Computed values

formula	space group	system	theory	remark	result	expt.
RbCdBiF6	P312, no. 149	-	r²SCAN0	-	calculated smallest direct gap 7.183 eV	-
A15 Mo3Ge	-	-	PET-OMAD-S (machine-learned potential)	-	K0 234 GPa	-
Cu2CdGeSe3S	P1, no. 1	-	r²SCANh	-	mixing enthalpy with respect to I-4 Cu2CdGeSe4 and I-4 Cu2CdGeS4 3.121 meV per atom	-
PbSb2O6-type strontium metaantimonate	P-31m, no. 162	-	HSE03	-	calculated E_gap 4.50 eV	band gap 5.0 eV (powder, optical)
VAu	P4/nmm, no. 129	at a pressure of 8 GPa	LDA	-	mean density of states in a window of roughly ±0.2 eV centred on EF 1.366 states/eV per atom; average electron speed at the Fermi level 2.048 10⁵ m/s; electron spin polarization in an energy window around EF 4.13 %; largest local magnetic moment (spin contribution) 0.179 μB	-
AgS	C2/m, no. 12	-	r²SCAN-L	-	volume 19.7 Å3/atom	-
KYS2	R-3m, no. 166	-	HSE06	-	calculated smallest direct gap 4.109 eV	-
CdSb2S4	C2/m	-	r²SCAN+rVV10	-	volume 24.6 Å3/atom	-
wurtzite BP	P63mc	+1.5% biaxial strain in the (11-20) plane	WC	-	lowest zone-center optical phonon frequency (negative if imaginary) 208.2 1/cm	-
Pd3Nb2O8	P-1, no. 2	-	HSE06	-	calculated E_gap 2.14 eV	-
Sc3AlO	P63/mmc, no. 194	-	PBEsol	-	mean density of states in a window of roughly ±0.2 eV centred on EF 1.049 states/eV per atom; VRH shear modulus G 65.29 GPa; polycrystalline Young's modulus (Hill) 159.3 GPa; C11 188.3 GPa; C12 51.82 GPa; C13 41.92 GPa	-
Ag3VTe4	P-43m, no. 215	(110) in-plane biaxial strain of +2%	HISS	-	volume 35.3 Å3/atom	-
xenon	P63/mmc, no. 194	at a pressure of 3 GPa	HSE06+D3	-	volume 45.5 Å3/atom	-
ordered Mg0.25Cd0.75Se	R3m, no. 160	-	PBEsol	doubtful	one-third of the trace of the high-frequency dielectric tensor 6.963; mean long-wavelength refractive index 2.639	-
Pb2SeTe	R-3m	+3% biaxial strain in the (0001) plane, other dimensions held	HSE06	-	calculated E_gap 0.99 eV	unstrained PbSe0.5Te0.5 (alloy, Fm-3m): band gap 0.3 eV (300 K, optical gap)
Ag5In	P4/mmm, no. 123	-	LDA	doubtful: it includes the strain energy of another functional's geometry	E_form 0.03 eV atom⁻¹	-